DFT results

| Crystal | Space group | measured | Method | Energy of formation [eV per atom] |
|---|---|---|---|---|
| Tl7Fe2F11 | No. 38 | - | r²SCAN+U | -2.07 |
| LiReN2 | No. 166 | - | r²SCAN+rVV10 | -0.71 |
| ordered Cs0.5Rb0.5FeTe2 | No. 5 | - | r²SCAN+rVV10 | -0.65 |
| LiLuSe2 | No. 10 | - | DFT-HSE06 | -1.83 |
| SmBiPo | No. 129 | - | r²SCAN+rVV10 | -1.11 |
| CuIn2TiO6 | Pmma | - | r²SCAN+U | -2.10 |
| vacancy-ordered double perovskite K2SnBr6 | No. 225 | K2SnBr6 (phase not stated): formation enthalpy -1218 kJ/mol (298 K) | r²SCAN+rVV10 | -1.35 |
| Zr5Pb3 | No. 193 | formation enthalpy -404 kJ/mol, or -0.524 eV per atom (give or take 0.032, by direct synthesis calorimetry) | DFT-r2SCAN | -0.38 |